Formula, Symmetry, Functional, Mean atomic volume [A^3/atom], measured
KCo2F7, I4/mmm, r2SCAN+U, 12.1, -
KVMoF6, F-43m, HSE, 15.5, -
PbTiO3, P4mm, vdW-DF-cx, 12.5, "volume 12.62 Å³/atom (298 K, diffraction)"
TiAuGa, P63/mmc, r²SCAN, 16.4, -
Li4Fe5(PO4)6, P-1, r²SCAN, 11.3, -
1:2 ordered perovskite Ba3MgTa2O9, -, r2SCANh, 13.6, volume 13.65 Å³/atom (diffraction)
K2FeCl6, Fm-3m, GGA-PBE, 26.6, -
Nb2Co2AlSb, I-42d, GGA-PBE, 16.8, -